DFT results

kesterite Cu2ZnGeS4 [I-4, tetragonal], (110) plane strained biaxially by +1.5% by GLLB-SC => calculated band gap 1.9 eV; vs experiment: unstrained Cu2ZnGeS4 (I-4): band gap = 2.25 eV (single crystal, spectroscopic ellipsometry at room temperature)
Cd3In2GaP3Se3 [Cm, monoclinic], P = 1 GPa by r2SCAN => calculated band gap 1.1 eV
Ta2MoCB2 [Pm, monoclinic] by HISS => calculated band gap 0.0 eV
B5P4Sb [Imm2, orthorhombic] by M06-SX => calculated band gap 1.2 eV
Mg2Cd2ZnSe5 [Imm2, orthorhombic], constrained to the Mg2Cd2ZnS5 lattice by M06-SX => calculated band gap 3.0 eV
chalcopyrite CuInSe2 by HSE06 => calculated band gap 0.8 eV; vs experiment: band gap = 1.04 eV (chalcopyrite)
chalcopyrite MgSiAs2 by DD-RSH-CAM => calculated band gap 1.9 eV; vs experiment: optical gap = 1.83 eV (at an unstated temperature)
MgRuAs [P-62m] by HSE06 => calculated band gap 0.0 eV